DFT results

According to GAM, BeZn3TeS3 in R3m has a volume of 21 Å3/atom.
According to HSE06, GdOF in P4/nmm has a volume of 12 Å3/atom.
At the PET-OMat-S+D3(BJ) (machine-learned potential) level, Cd2Ge2P3Sb in C2 shows a volume of 24 Å3/atom.
According to HSE06, TlAlS2 in I-4m2 has a volume of 23 Å3/atom.
According to PBEsol+U, ordered Mg0.5Zn0.5S in P3m1 (+3% [1-100] uniaxial strain) has a volume of 21 Å3/atom.
At the r²SCAN level, LuAlO3 in P2_1/m shows a volume of 13 Å3/atom.
According to r²SCAN+rVV10, NbRhCu4 in F-43m (at 9 GPa) has a volume of 12 Å3/atom.
As measured, VIr3 (Pm-3m) has a volume of 13.85 Å³/atom (diffraction). According to r²SCAN, VIr3 in Pmmn has a volume of 14 Å3/atom.
According to GFN1-xTB (tight binding), ordered Sn0.5Ge3.5C in I-4m2 has a volume of 20 Å3/atom.
At the PBEsol level, NaLaAuBi in F-43m shows a volume of 27 Å3/atom.
At the r²SCAN+rVV10 level, Rb2MnCl5Br in I4mm shows a volume of 27 Å3/atom.
According to HSE06, Ru5Rh3 in Amm2 has a volume of 13 Å3/atom.